Calculated properties

| formula | symmetry | case | method | result | observed |
|---|---|---|---|---|---|
| ordered PdSe<sub>0.75</sub>S<sub>1.25</sub> | R3, #146 | -1.6% biaxial strain in the (0001) plane | DFT (r2SCAN) | lattice constant a 8.438 Å; lattice constant c 10.61 Å; density 6.269 g/cm³; mean distance to the nearest neighbour 2.273 Å; shortest distance from Se to its first shell of neighbours 2.204 Å; longest distance from Se to its first shell of neighbours 2.204 Å | - |
| Cd<sub>2</sub>ZnSe<sub>3</sub> | I-4m2, #119 | -3% biaxial strain in the (001) plane, other dimensions held | PBE0@PBE | calculated smallest direct gap 2.312 eV | unstrained Cd2ZnSe3 (alloy, P63mc): band gap 1.99 eV (295 K, photoluminescence) |
| K<sub>2</sub>Na<sub>2</sub>V<sub>2</sub>O<sub>5</sub> | P2<sub>1</sub>/c, #14 | - | PBE+U | lattice constant a 6.404 Å; lattice constant b 6.119 Å; lattice constant c 9.600 Å; β of the conventional cell 103.2 ° | - |
| gamma-GaSe | R3m, #160 | +1% biaxial strain in the (0001) plane | PBE+D3(BJ) | lattice constant a 3.817 Å; lattice constant c 23.64 Å; density 4.966 g/cm³; mean distance to the nearest neighbour 2.473 Å; shortest distance from Ga to its first shell of neighbours 2.452 Å; longest distance from Ga to its first shell of neighbours 2.494 Å | unstrained GaSe (3-layer polytype, R3m): a = 3.755, c = 23.92 Å; unstrained GaSe (phase not stated): density 5.03 g/cm³ (298 K) |
| Zr<sub>3</sub>SiO<sub>8</sub> | P2/m, #10 | - | DFT (PBEsol) | calculated smallest direct gap 2.603 eV | - |
| CuIn<sub>2</sub>Se<sub>3</sub>Br | P1, #1 | +1% uniaxial strain along [100] | DFT (PBE) | volume 30 Å³/atom | - |
| 211 MAX phase Nb<sub>2</sub>AlC | - | at 3 GPa | DFT (PBE) | density of states within about 0.2 eV of the Fermi level 0.396 states/eV per atom | - |
| PdSe<sub>2</sub>O<sub>5</sub> | C2/c, #15 | -2% biaxial strain in the (010) plane | rev-vdW-DF2 | calculated smallest direct gap 0.723 eV | - |